Simulation summary

SiC (P3m1), (11-20) biaxial strain, ε∥ = +3%, ε⊥ = 0 by HSEsol → frequency of the lowest Γ-point optical mode (negative values denote imaginary frequencies) 167.3 cm^-1
Hf2NiSi2 (Immm) by DFT-PBEsol → frequency of the lowest Γ-point optical mode (negative values denote imaginary frequencies) 127.7 cm^-1
Sc2ZnAl3 (R-3m), +1.5% biaxial strain in the (0001) plane, other dimensions held by DFT (r2SCAN) → frequency of the lowest Γ-point optical mode (negative values denote imaginary frequencies) 117.8 cm^-1
RuNiCuAl2 (I4mm) by SevenNet-l3i5 (machine-learned potential) (remark: without LO-TO splitting) → highest optical phonon frequency at Γ 379 cm^-1
Ba4Sn3O10 (I4/mmm) by SOGGA → E_f -2.4 eV atom⁻¹
V3Cu4 (P6/mmm) by PET-MAD-S 1.6 (machine-learned potential) (remark: without LO-TO splitting) → highest optical phonon frequency at Γ 341 cm^-1
PNO (P3_2) by r2SCAN+D4 → low-frequency dielectric constant 7
Ni2Sn (Fd-3m) by DFT-PBEsol → atomic volume 14 Å3/atom
MoPd3 (P63/mmc) by hybrid DFT (HSE06) → electronic density of states near the Fermi level (within about 0.2 eV) 0.631 states/eV per atom, Hill-averaged shear modulus GH 84.31 GPa, polycrystalline Young's modulus (Hill) 225.3 GPa, second-order elastic constant C11 361.6 GPa, second-order elastic constant C12 197.6 GPa, second-order elastic constant C13 137.6 GPa
InPCl6 (P312) by vdW-DF-cx → second-order elastic constant C13 2.36 GPa, second-order elastic constant C33 18.72 GPa, second-order elastic constant C44 3.02 GPa, νH 0.273
InSiTe3 (P-31m), under biaxial strain of +0.8% in the (0001) plane by HSE06+D3 → a-axis length 7.106 Å, unit-cell parameter c 7.254 Å, density ρ 5.504 g/cm^3, average distance from each atom to its closest neighbor 2.567 Å, shortest Te–neighbor distance in the first coordination shell 2.508 Å, distance from tellurium to the furthest atom in its first coordination sphere 2.508 Å
Cu2ZnZrSe4 (I-4) by DFT-PBEsol → orientationally averaged effective hole mass (harmonic average) 0.616 m_e, Hill-averaged shear modulus GH 13.17 GPa, polycrystalline Young's modulus (Hill) 37.17 GPa, second-order elastic constant C11 81.70 GPa, second-order elastic constant C12 62.90 GPa
SbAlO3 (R3m) by vdW-DF3-opt2 → atomic volume 11 Å3/atom
TiSiO4 (Pmc2_1) by SCAN → electron band mass 1.84 m_e
Nb5Ag (Cmmm) by r2SCAN+D3(BJ) → electronic density of states near the Fermi level (within about 0.2 eV) 0.910 states/eV per atom
ZrTaRu2 (P4/mmm) by DFT-PBEsol → frequency of the lowest Γ-point optical mode (negative values denote imaginary frequencies) 103.5 cm^-1
wurtzite InP (P63mc), -3% biaxial strain in the (10-10) plane by GW (G0W0@r2SCAN) → computed Eg^dir 1.574 eV [expt.: InP (P63mc): band gap 1.42 eV (nanostructure, 300 K, photoluminescence)]
LaPdMnGe2 (I-4m2), under biaxial strain of -1% in the (110) plane by PBEsol+DMFT → largest long-lived d-shell local moment in the paramagnetic state 3.476 Bohr magnetons, largest instantaneous d-shell moment m_inst 3.637 Bohr magnetons
Ti2TaNbCu8 (C2/m), under biaxial strain of -2% in the (010) plane by hybrid DFT (HSE06) → atomic volume 13 Å3/atom
Ba4P2IBr (P2/m) by DFT (r2SCAN) → atomic volume 39 Å3/atom
Zr3Ti3Ge2As (P-62m), (0001) biaxial strain, ε∥ = +2%, ε⊥ = 0 by DFT (LDA) → electronic density of states near the Fermi level (within about 0.2 eV) 0.408 states/eV per atom
ScTiP2 (R-3m), under an applied pressure of 5 GPa by hybrid DFT (HSE06) → atomic volume 16 Å3/atom
Al2PSb (Pmc21) by PET-MAD-S 1.6 (machine-learned potential) → atomic volume 25 Å3/atom
Co5Ge (Amm2) by MACE-MPA-0 (machine-learned potential) → maximum zone-centre phonon frequency ω_max of the modelled cell 248.2 cm^-1
BaMgZrSe4 (P4/nbm), (001) biaxial strain, ε∥ = +2.4%, ε⊥ = 0 by PET-OMat-S (machine-learned potential) (remark: without LO-TO splitting) → highest optical phonon frequency at Γ 319 cm^-1
MgTiCuZn (F-43m), under biaxial strain of +2% in the (110) plane by DFT-PBEsol → atomic volume 15 Å3/atom
ZrTiHfS6 (Cm) by BEEF-vdW → atomic volume 23 Å3/atom
NiTeSe (P3m1) by PBEsol+DMFT → computed E_gap 0.0 eV
HfW2S6 (P-31m) by rVV10 → frequency of the lowest Γ-point optical mode (negative values denote imaginary frequencies) -87.89 cm^-1
KSrBiBr6 (P312) by DFT-PBEsol (remark: without LO-TO splitting) → highest optical phonon frequency at Γ 157 cm^-1
CaLaPdGa (F-43m) by DFT-PBEsol (remark: without LO-TO splitting) → highest optical phonon frequency at Γ 179 cm^-1
chalcopyrite CuInSe2 (I-42d), at 2 GPa by DFT (r2SCAN) → a-axis length 5.745 Å, unit-cell parameter c 11.56 Å, density ρ 5.857 g/cm^3, average distance from each atom to its closest neighbor 2.446 Å, shortest In–neighbor distance in the first coordination shell 2.599 Å, distance from indium to the furthest atom in its first coordination sphere 2.599 Å [expt.: CuInSe2 (chalcopyrite, I-42d) at ambient pressure: density 5.77 g/cm³; CuInSe2 (tetragonal, I-42d) at ambient pressure: a = 5.784 Å]